First-principles data

[PBEsol] Li12Zn3Al3Sn2 (space group R3m): net magnetic moment = 0.0 μB per atom
[HSE06] calcium gallium aluminum oxide (CaGaAlO₄) (space group P1): calculated least direct gap = 5.45 eV, density = 3.55 g/cm³
[r2SCAN] BaMg2Si2 (space group I4/mmm): volume = 24 Å³ per atom [experimental value: volume 23.98 Å³/atom (diffraction)]
[r2SCAN+rVV10] Sr2Ni5Ge3 (space group R-3m): volume = 17 Å³ per atom
[r2SCAN] magnesium rhodium hydride (MgRhH) (space group P4/mmm): formation energy = -0.5 eV per atom
[r2SCAN] Ta-Nb-Al compound Ta₆NbAl (space group R3̄m): volume = 18 Å³ per atom
[r2SCAN, for the best-conducting or the mean polarisation] Mg₃B₅C (space group P6̄2m): energy of the lowest plasmon for the best-conducting or the mean polarisation = 2.35 eV
[r2SCAN] zirconium indium lead carbide (Zr₂In₂Pb₅C) (space group R3̄m): volume = 25 Å³ per atom
[r2SCAN] elpasolite K₂LiScF₆: density = 3.03 g/cm³, energy above competing phases = -19 meV/atom, cohesive energy = 4.87 eV/atom
[r2SCAN+rVV10] Ba2CaO2I2 (space group I4/mmm): density = 5.32 g/cm³, energy above competing phases = 70 meV/atom, cohesive energy = 4.84 eV/atom
[evGW0 from PBE] calcium cadmium antimonide (CaCd₂Sb₂) (space group P3̄m1): least direct gap by evGW0 = 0.80 eV
[r2SCAN] potassium sodium lead oxide (KNaPb₂O₃) (space group P2₁3): formation energy = -1.4 eV per atom
[r2SCAN] scandium antimonide (Sc₂Sb) (space group P4/nmm): density = 5.04 g/cm³, energy above competing phases = -31 meV/atom, cohesive energy = 4.43 eV/atom, states at Fermi level = 0.62 per eV per atom
[r2SCAN] CaMgZr2N4 (space group R-3m): density = 5.09 g/cm³, energy above competing phases = 13 meV/atom, cohesive energy = 5.97 eV/atom
[r2SCAN] yttrium aluminum bromide (YAlBr₆) (space group R3): formation energy = -1.7 eV per atom
[r2SCAN] zirconium beryllium phosphide (ZrBeP₂) (space group P3m1): density = 3.88 g/cm³, energy above competing phases = 148 meV/atom, cohesive energy = 4.87 eV/atom, states at Fermi level = 0.13 per eV per atom